Calculated properties

Within DFT (r2SCAN), B2 RuAl (Pm-3m) is found to have a mean atomic volume of 13.3 Å³/atom. In the lab, it shows a volume of 13.39 Å³/atom (diffraction).
B₂AsBi (P-4m2) was studied in DFT (PBEsol), where its E_f equals 0.48 eV per atom.
Within DFT (PBE), Ti (P6/mmm) (-1.5% biaxial strain in the (0001) plane, other dimensions held) is found to have a calculated E_g of 0.00 eV. In experiments on unstrained Ti (P63/mmc), the band gap is 0 eV (a metal, no gap).
Within PET-OMat-S (machine-learned potential), blue gold (AuIn₂) is found to have a mean atomic volume of 24.5 Å³/atom. Experiment gives it a volume of 22.91 Å³/atom (diffraction).